In₃GaP₄ (space group #215), fixed In₃GaAs₄ cell by DFT-PBEsol => G_Hill 32.28 GPa, E_Hill 76.42 GPa, stiffness matrix element C11 72.59 GPa, stiffness matrix element C12 24.12 GPa, stiffness matrix element C44 39.10 GPa, Poisson's ratio (Voigt–Reuss–Hill average) 0.184
LiScF4 (space group R-3m), +3% shear strain between [0001] and [1-100] by DFT-PBEsol => computed direct band gap 5.971 eV
hcp Gd (space group P63/mmc) by PBEsol+SOC => magnetic moment 7.45 μ_B/atom; vs measured: saturation moment per atom = 7.62 μB
Li2Sn2C3 (space group R3m), -0.8% biaxial strain in the (0001) plane by DFT-PBE => cell volume per atom 14.4 Å³/atom
Al2TeSe (space group R3m) by PET-OMat-S+D3(BJ) (machine-learned potential) => lowest zone-center optical phonon frequency (negative if imaginary) 42.06 cm^-1
Ga₂AlP₃ (space group #156) by DFT (LDA) => cell volume per atom 19.7 Å³/atom
Hf₂Cd (space group #139) by RPBE (remark: without LO-TO splitting) => ω_max(Γ) 144 cm^-1
CuPt-ordered InGaAs₂, (0001)-plane biaxial strain: +2.4% by PET-OMat-S (machine-learned potential) (remark: without LO-TO splitting) => ω_max(Γ) 228 cm^-1
SrPbTi₂O₆ (space group #123), (001)-plane biaxial strain: +0.75% by DFT-PBEsol => a-axis length 3.933 Å, unit-cell edge length c 7.776 Å, crystal density 6.716 g/cm3, mean nearest-neighbour (NN) spacing 2.114 Å, minimum first-shell distance around Pb 2.781 Å, maximum distance from Pb to its first-shell neighbors 2.793 Å
BaSnTi₂O₆ (space group #44) by DFT-r2SCAN => computed direct band gap 2.150 eV
RbScTa₂O₆ (space group #121) by DFT-PBEsol => crystal density 7.984 g/cm3, mean nearest-neighbour (NN) spacing 2.114 Å, a-axis length 5.529 Å, unit-cell edge length c 8.007 Å, average Ta-site bond length (6 nearest neighbors) 2.031 Å
InGaSbAs (space group R3m) by DFT-PBE => cell volume per atom 30.0 Å³/atom
Sn₄O₅ (space group #87) by DFT (LDA) => formation energy -1.08 eV atom⁻¹
Mo₄SSe₇ (space group #6), (001)-plane biaxial strain: +3% by PET-MAD-S 1.6+D3(BJ) (machine-learned potential) => cell volume per atom 21.4 Å³/atom
LaGa₂ (space group #191) by DFT-PBEsol => crystal density 6.675 g/cm3, mean nearest-neighbour (NN) spacing 2.744 Å, a-axis length 4.274 Å, unit-cell edge length c 4.377 Å, average La-site bond length (12 nearest neighbors) 3.298 Å; vs measured: a = 4.32, c = 4.416 Å (AlB2 type)
CuMnSb (space group I-4m2), -1% uniaxial strain along [001] by DFT-PBEsol => magnetic moment 0.00 μ_B/atom
MAX-phase Ti₂GaC, +5.4% shear deformation between [0001] and [112̄0] by PET-OMAD-S (machine-learned potential) => strain energy Es 12.46 meV/atom, τ_shear 5.435 GPa
TiS₂ (space group #186) by LAK (remark: doubtful: it includes the strain energy of another functional's geometry) => formation energy -1.48 eV atom⁻¹; vs measured: TiS2 (P-3m1): formation enthalpy = -407 kJ/mol (powder, thermochemical tables of Kubaschewski et al.)
GaAl3N4 (space group P3m1), -1.6% uniaxial strain along [0001] by DFT-PBEsol => cell volume per atom 10.6 Å³/atom
Bi2Te2Se, sheet, +2.4% biaxial strain in its plane by PBE+D3 => CBM effective mass 0.09 m_0
HfVO4 (space group Cmmm) by DFT-PBEsol => D(E) averaged from about 0.2 eV below to about 0.2 eV above EF 0.582 states/eV per atom, spin polarization near EF 99.99 %, largest local magnetic moment (spin contribution) 1.017 μB
AlB₅N₃P₃ (space group #38) by r²SCAN+D3(BJ) => formation energy -0.16 eV atom⁻¹
GdCu2Al10 (space group Cmcm) by PBE+U => largest local magnetic moment (spin contribution) 6.950 μB
TiNb₄CN₄ (space group #12), uniaxial strain ε = +1% along [100] by DFT-PBEsol => cell volume per atom 10.4 Å³/atom